formula & symmetry & system & observed & functional & remark & result \\
\hline
amorphous In-Ga-Zn oxide (In:Ga:Zn = 5:1:6) & - & O atom (bonded to 2 In, 1 Ga and 1 Zn; 3.25 Å from the defect) at an O vacancy (charge 0; the missing O was bonded to 1 In and 3 Zn; nearest metals In at 1.8 Å, Zn at 1.9 Å, Zn at 2.1 Å, Zn at 2.7 Å and Zn at 3.7 Å) & - & DFT (r2SCAN) & not checked against measurements; a learned potential made the glass; with the core hole its sign may differ & initial-state O 1s binding-energy shift (relative to its element's mean in the defect-free film) 0.59 eV; initial-state O 1s binding-energy shift (relative to the same atom without the defect) 0.08 eV \\
C & Fd-3m & interstitial H next to a Mg substitutional, ground-state structure at each charge state q & - & DD-r2SCAN & - & relaxation volume (charge 0) 12.8 Å³; slope of the formation energy with tensile biaxial strain in the (001) plane (charge 0, minimum over orientations) -709 meV/%; slope of the formation energy with tensile biaxial strain in the (001) plane (charge 0, maximum over orientations) -632 meV/%; slope of the formation energy with tensile strain under uniaxial stress along [110] (charge 0, minimum over orientations) -405 meV/%; slope of the formation energy with tensile strain under uniaxial stress along [110] (charge 0, maximum over orientations) -255 meV/% \\
α-cristobalite SiO2(101) surface with 4.9 single silanol groups per nm² & - & band of the O-H stretch of weakly hydrogen-bonded OH bonded to Si (the lower in wavenumber of 2 such; 3 modes per cell) at the reacting site before the step O-H* + Hf(OMe)4 → O-Hf(OMe)3* + MeOH, in-plane cell area of 1.6 nm² & - & rev-vdW-DF2 & such values missed their lab check in r2SCAN+rVV10 & harmonic wavenumber (intensity-weighted mean) 3538 cm-1 \\
the reaction cyclo[CH2CH2CH2CH2CH2CH2]* → cyclo[CH2CH2CH2CH2CH2CH]* + H* on Al/Ru-terminated RuAl(110) & - & - & - & RPBE//rev-vdW-DF2 & not checked against measurements & reaction energy (each species adsorbed separately) 0.54 eV \\
AlCTi2 & P63/mmc & vacancy-mediated migration of Li, substituting for Al, as a complex with a vacant Al site & - & DFT (r2SCAN) & this method missed its lab check; a structure wasn't relaxed in its final electronic state; diffusion in real samples may be far faster & activation energy of diffusion with equilibrium vacancies (against bulk Al) 3.85 eV \\
Si & Fd-3m & Ag substituting for Si at the Lomer dislocation, Burgers vector 1/2⟨110⟩, line along ⟨110⟩, glide plane (001), core structure: 5/7 ring, one defect per 15.4 Å of line & - & dielectric-dependent r2SCAN hybrid on r2SCAN geometries & the same calculation in r2SCAN missed its lab check; may be much too strong, as the cell's other dislocations add to the shear; the crystal between the cell's cores is strongly sheared & binding energy to the dislocation (positive if they attract, Fermi level at mid-gap, charge -1 at the core and 0 in the bulk) 1.35 eV \\
(-111) facet of monoclinic HfO2 with an added HBr loading of 0.8 per nm² on the formerly bare surface & - & recoil ejection of OH from the surface, OH launched as a whole with 7.527 eV along the outward normal, its O having 2 bonds to surface Hf and lying 1.11 Å below the outermost atom, 1.31 nm² surface cell, T = 0 K, single trajectory & - & r2SCAN molecular dynamics & - & gain in potential energy (at 5.97 fs) 1.15 eV; gain in potential energy (at 12.69 fs) 2.89 eV; gain in potential energy (at 20.54 fs) 4.15 eV; gain in potential energy (at 29.46 fs) 5.14 eV; gain in potential energy (at 41.46 fs) 5.78 eV; gain in potential energy (at 54.62 fs) 6.00 eV \\
wurtzite AlN & P63mc & O-on-N substitution next to a Li-on-Al substitution, charge 0, spin 1/2, about Cs symmetry, nucleus: N with 4 Al at 1.89 to 1.91 Å, 2.89 Å from the atom with the most spin, mean of 2 alike & - & hybrid DFT (HSE06) & - & net p spin on the atom (in its PAW sphere) 0.033 electrons \\
zincblende BN & - & interstitial H next to a B vacancy, charge 0, spin 1, about C3v symmetry, nucleus: N with 3 B at 1.51 to 1.53 Å, with the most spin, mean of 3 alike & - & DD-PBE0 on HSE06 geometries & - & isotropic ¹⁴N hyperfine coupling a 20.9 MHz; axial ¹⁴N hyperfine coupling b (A∥ = a + 2b) 14.0 MHz; quadrupole coupling eQVzz/h of ¹⁴N 1.73 MHz; net spin on the atom (in its Voronoi cell) 0.512 electrons \\
CH2CHCH2* dissociation to CH2CHCH* + H* at the (100) surface of rhodium & - & - & - & RPBE//rev-vdW-DF2 & - & activation barrier from the adsorbed reactant 0.48 eV \\
perovskite BaZrO3:Sn (2 Sn_Zr per 8 f.u.) & - & stress-free P4/mmm structure, one SQS configuration & - & r2SCAN+rVV10 & not checked against measurements; its symmetry isn't settled & effective coordination number of Sn 6; largest displacement of Sn from its ideal site 0.00 Å; mean bond length of Zr 2.092 Å; shortest bond of Zr 2.081 Å; effective coordination number of Zr 6; largest displacement of Zr from its ideal site 0.00 Å \\
zincblende InP & F-43m & Bi-on-In substitution, N↑ − N↓ equivalent to 1 μB at q = +1 and 0 μB at q = 0 & - & HISS & - & mass-weighted displacement ΔQ between the charge states (+1/0) 1.46 amu^½ Å; largest displacement of an atom between the charge states (+1/0) 0.06 Å \\
splitting of the germanium model compound GeH2(OH)-GeH3 at the Ge-Ge bond by the NH2O⁻ anion in water & - & associative pathway, 3 additional explicit waters, etchant concentration 1 mol/L & - & r2SCAN-D4/SMD//B3LYP-D4 & this method missed its lab check; ωB97M-V's barriers for Ge and SiGe are far above those from measured etch rates & Gibbs energy barrier at 25 °C (largest rise from the reactants or any minimum reached first) 64.9 kJ/mol; log10 of the Eyring rate per bond in s⁻¹ (25 °C, 1 mol/L of etchant) 1.4 \\
the reaction Hf(NH2)Br* → HfBr* + NH2* on Hf/N-terminated HfN(100) & - & - & - & r2SCAN+rVV10//rev-vdW-DF2 & this method puts whole depositions too far uphill & reaction energy (each species adsorbed separately) 1.34 eV \\
ScN & Fm-3m & - & a = 4.5 Å (diffraction) & DFT (PBEsol) & - & lattice constant a 4.467 Å \\
adsorbed MoP(PF3) on β-phase Mo2N(001) with a mixed Mo–N termination & - & - & - & r2SCAN+rVV10//rev-vdW-DF2 & the same calculation in rev-vdW-DF2 missed its lab check & formation energy (against Mo(s), HF(g), PH3(g) and H2(g)) -4.21 eV \\
alpha-Al2O3 & R-3c & Si on Al's site next to Zr on Al's site, charge -1, spin 1/2, about C1 symmetry, nucleus: O with 1 Si at 1.75 Å and 3 Al at 1.87 to 2.13 Å, 3.58 Å from the atom with the most spin & - & hybrid DFT (HSE06) & this charge is never the stable one & principal ¹⁷O hyperfine value (smallest in size) -7.92 MHz; principal ¹⁷O hyperfine value (middle in size) -8.25 MHz; principal ¹⁷O hyperfine value (largest in size) -11.1 MHz; core-polarization part of the isotropic ¹⁷O hyperfine coupling 0.34 MHz \\
reaction CH3C(O)OOH(aq) + Si(OH)3(Ge(SiH3)3)(aq) → CH3COOH(aq) + Si(OH)3(OGe(SiH3)3)(aq) & - & undissociated solutes at 1 mol L⁻¹ in pure water, no explicit solvent molecules & - & DLPNO-CCSD(T)/CBS//B3LYP-D4 plus ωB97M-V/SMD solvation & checked against only a few measurements & Gibbs energy of reaction at 25 °C -446.7 kJ/mol \\
amorphous In-Zn mixed oxide with a molar In-to-Zn ratio of 1:5 & - & In atom (with a share of the trapped electrons; neighbours O at 2.13, 2.17 and 2.35 Å; nearest metal Zn at 2.64 Å; 2.64 Å from the defect) at interstitial H (charge -1; as a hydroxyl; nearest metals Zn at 2.2 Å, Zn at 2.3 Å, Zn at 2.4 Å, Zn at 2.4 Å and Zn at 2.5 Å) & - & DFT (r2SCAN) & a learned potential made the glass; metals trap two of the electrons, and in HSE06 such forms are almost never as stable as charge +1; includes a lasting rearrangement of the glass & gain of s electrons in the atom's sphere (relative to the same atom without the defect) 0.24 \\
amorphous 2:1:1 indium-gallium-zinc oxide & - & O atom (neighbours Ga at 1.85 Å (which has 4 O), Ga at 1.95 Å (4 O), In at 2.19 Å (6 O), Zn at 2.29 Å (4 O)), no defects, quench #8, broadening = 1 eV, energy calibrated to expt. ZnO peak & - & LAK with a full core hole on r2SCAN geometries & not checked against measurements; a learned potential made the glass & peak cross-section of the O K-edge absorption (1st of 2 peaks) 1.35 Mb; peak cross-section of the O K-edge absorption (2nd of 2 peaks) 0.76 Mb \\
GaN in the NaCl (B1) structure containing 2.08% lithium and 4.17% hafnium on the metal sites & - & 0 GPa, Ga45Hf2LiN48 quasirandom supercell, single configuration & - & DFT (PBEsol) & the same calculation in HSE06 missed its lab check & calculated band gap (counting any defect levels) 0.5 eV \\
the aqueous cleavage of the Si-O bond of SiF3-OTi(OH)3 (a cluster model of a silicate of Ti) by water (helped by H3PO4) & - & 3 further explicit waters, etchant at 1 mol/L, associative path & - & ωB97M-V/SMD//B3LYP-D4 & this method missed its lab check; includes the metal's uptake of water; the metal may hold too few waters; forms with a further bridge, which can be much lower, were left out & Gibbs energy of the third intermediate relative to the separated reactants (adduct, 25 °C) 2.7 kJ/mol; Gibbs energy of the fourth transition state relative to the separated reactants (Si-O breaks and H transfer, 25 °C) 33.1 kJ/mol; Gibbs energy of the product complex relative to the separated reactants (25 °C) 18.0 kJ/mol \\
beta-N4Si3 & P63/m & Si on the N site next to a Mg-on-Si substitution, N site with 3 Si ligands, mean bond length 1.73 Å, net spin moment 0 μB when the charge is +1 and 1 μB when it is 0 & - & HISS & such barriers missed their lab check, and real ones can be far lower & Marcus capture barrier (electron capture at charge +1) 1.04 eV; classical capture barrier from the configuration-coordinate curves (hole capture at charge 0) 2.08 eV; Marcus capture barrier (hole capture at charge 0) 1.38 eV \\
elementary step SiH3N(CH3)2* → N(CH3)2* + SiH3* over the Si termination of Mo3Si(110) in the presence of preadsorbed iodine (5.9 atoms/nm²) & - & in-plane cell area 1.35 nm² & - & RPBE//rev-vdW-DF2 & the layer rearranges into a higher form than its reference, and a lower one may exist & energy of the transition state relative to the gas-phase reactant 3.74 eV \\
rutile GeO2 & P42/mnm & Tc-on-Ge substitution, N↑ − N↓ equivalent to 3 μB at q = 0 and 2 μB at q = -1 & - & DFT (r2SCAN) & one charge would lose its carrier to a band; this method missed its lab check & transition level above valence band (0/-1) 2.80 eV; transition level below conduction band (0/-1) -0.29 eV \\
rupture of the Si–N linkage upon H2F3⁻ attack on Si(NH2)2(OH)–N(SiH3)2 (a molecular model of silicon nitride) in aqueous media & - & associative pathway, 3 additional explicit waters, etchant concentration 1 mol/L & - & PBE0-D3(BJ)/SMD//B3LYP-D4 & this method missed its lab check & Gibbs energy of the reactant complex relative to the separated reactants (25 °C) -4.6 kJ/mol; Gibbs energy of the first transition state relative to the separated reactants (Si-F forms and H transfer, 25 °C) 35.0 kJ/mol; Gibbs energy of the first intermediate relative to the separated reactants (adduct, 25 °C) -24.9 kJ/mol; Gibbs energy of the second transition state relative to the separated reactants (2 H transfers, 25 °C) -6.3 kJ/mol; Gibbs energy of the second intermediate relative to the separated reactants (adduct, 25 °C) -32.9 kJ/mol; Gibbs energy of the third intermediate relative to the separated reactants (adduct, 25 °C) -73.9 kJ/mol \\
C_i near the interface of nitrided SiO2 with polar-face 4H-SiC & - & 5.6 Å into the amorphous SiO2 from interface 2, the C face, (000-1), of 4H-SiC against nitrided SiO2, bonded to 2 O + 1 Si at charge +2, bonded to 1 O + 2 Si at charge -2 & - & hybrid DFT (HSE06) & one site in one model; includes a wider rearrangement of the stack; its rebonding leaves an atom further out short of a bond; involves a charge that breaks a bond of the interface's own; the defect moves or rebonds away from this site; not converged with the cell's size; this method missed its lab check & transition level above valence band of 4H-SiC (0/-1) 2.67 eV; transition level below conduction band of 4H-SiC (0/-1) 0.46 eV; transition level above valence band of amorphous SiO2 (0/-1) 4.99 eV; transition level below conduction band of amorphous SiO2 (0/-1) 2.48 eV; transition level above valence band of 4H-SiC (-1/-2) 2.87 eV; transition level below conduction band of 4H-SiC (-1/-2) 0.27 eV \\
saturated GaN(10-10) with one Ga–NH2 bond per topmost Ga and one N–H bond per topmost N & - & band of the symmetric Si-C stretch of CH3 bonded to Si (one mode per cell) at the reacting site after the step N-H* + SiMe3(NMe2) → N-SiMe3* + HNMe2, in-plane cell area of 1.0 nm² & - & rev-vdW-DF2 & the product may have lower forms & harmonic wavenumber 608 cm-1 \\
cubic Y2O3 & Ia-3 & N on O's site next to Si on Y's site, charge +2, on the Y site with 6 O at 2.25 to 2.33 Å, atom: Y with 5 O at 2.17 to 2.27 Å and 1 N at 2.41 Å, 2.4 Å from the defect & - & PBEsol ΔSCF on r2SCAN geometries & such values missed their lab check, which had only other elements & core-level Y 3d binding-energy shift (relative to the same site in the perfect crystal) 0.41 eV; core-level Y 3d binding-energy shift (relative to the mean over Y's sites in the perfect crystal) 0.39 eV \\
MgO & Fm-3m & Al on Mg's site next to B on Mg's site, charge +1, spin 1/2, about Cs symmetry, nucleus: O with 1 B at 1.53 Å and 5 Mg at 2.09 to 2.39 Å, 1.53 Å from the atom with the most spin, mean of 2 alike & - & hybrid DFT (HSE06) & - & principal ¹⁷O hyperfine value (smallest in size) -58.1 MHz; principal ¹⁷O hyperfine value (middle in size) -58.5 MHz; principal ¹⁷O hyperfine value (largest in size) -77.0 MHz; core-polarization part of the isotropic ¹⁷O hyperfine coupling 2.92 MHz \\
monoclinic ZrO2 & P21/c & interstitial Fe, charge +3, 3 unpaired electrons, no free-carrier scattering, averaged over directions & - & PBEsol (partly with r2SCAN force constants) + T-matrix and Boltzmann transport & the same calculation in r2SCAN missed its lab check on dopants that give free carriers; the defect's scattering is probably a little low; leaves out scattering by the defect's spin or reorientation; the host's anharmonic force constants fit less well than usual & threshold defect concentration (lowering the lattice thermal conductivity at 300 K by 10%) 4.3e+19 cm⁻³; threshold defect concentration (lowering the lattice thermal conductivity at 300 K by 50%) 6.9e+20 cm⁻³ \\
3C-CSi & F-43m & Mn-on-Si substitution, 3C polytype, charge -1, spin 2, about Cs symmetry, nucleus: Si with 4 C at 1.86 to 1.90 Å, 3.07 Å from the atom with the most spin, mean of 4 alike, the higher in isotropic coupling's size of 2 such & - & hybrid DFT (HSE06) & the isotropic part lacks core polarization & principal ²⁹Si hyperfine value (smallest in size) -7.40 MHz; principal ²⁹Si hyperfine value (middle in size) -7.79 MHz; principal ²⁹Si hyperfine value (largest in size) -9.40 MHz \\